DFT results

Calculations on CsK2V8O17 (space group Cm) with PBE+U yield a maximum spin magnetic moment on a single atom of 1.840 Bohr magnetons.
Calculations on PbTe (space group P63/mmc) with MACE-MPA-0 (machine-learned potential) yield an atomic volume of 44.5 Å³ per atom. Measurements on PbTe (Fm-3m) find a volume of 33.73 Å³/atom (diffraction).
Calculations on spinel MgCr2S4 (at 5 GPa) with PBE yield an atomic volume of 17.9 Å³ per atom.
With PBEsol, we obtain for CaH12O6Br2 (space group P321) a static dielectric constant ε0 of 7.8.
With PET-OMat-S (machine-learned potential), we obtain for NiPd (space group P-3m1) (-0.75% strain applied along the [1-100] axis) an elastic strain energy of 0.384 meV atom⁻¹ and a σ_uniaxial (tensile > 0) of -1.205 GPa.
With SevenNet-l3i5 (machine-learned potential), we obtain for BaSrTiNbO6 (space group F-43m) (remark: without LO-TO splitting) a highest Γ-point phonon frequency of 673 1/cm.
With r2SCAN, we obtain for Ga4N2PAs (space group P3m1) (uniaxial ε_[0001] = +2.25%, ε⊥ = 0) a N(E) within ~0.2 eV of EF of 0.074 states/eV per atom.
With r2SCAN+rVV10, we obtain for LuCuF2Cl2 (space group P4mm) (remark: doubtful) a direction-averaged hole mass mh (harmonic mean) of 0.979 m_0.
With r2SCAN, we obtain for an ultrathin sheet of MgAl2H8 (biaxial in-plane strain ε = +1%) an E_vac − E_VBM of 8.16 eV.
With PET-OMat-S (machine-learned potential), we obtain for Zr2AgCuSi4 (space group P-4m2) a C44 of 87.68 GPa.
With SCAN, we obtain for 4H-GeC (space group P63mc) (+2% biaxial strain in the (0001) plane, other dimensions held) a calculated energy gap of 2.29 eV.
With PBEsol, we obtain for LiPb (space group Pmmn) a theoretical density of 7.712 g/cm³ and an average nearest-neighbour interatomic distance of 3.024 Å.
Calculations on ordered Cs0.5Rb0.5Au (space group P4/mmm) with PBE (remark: without LO-TO splitting) yield a highest Γ-point phonon frequency of 80 1/cm.
Calculations on ordered Ta0.5Nb0.5P (space group P4/mmm) with PBE (remark: doubtful) yield a N(E) within ~0.2 eV of EF of 0.748 states/eV per atom and an average Fermi velocity of 6.136 10⁵ m/s.
With PBE, we obtain for MoN (space group P63/mmc) (+1.5% equibiaxial strain in (0001)) a perpendicular strain ε⊥ along the (0001) normal of -0.810 %.
Calculations on Al2CO (space group Ima2) with PBE+D4 (remark: doubtful: it includes the strain energy of another functional's geometry) yield a formation energy from the elements of -1.24 eV/atom.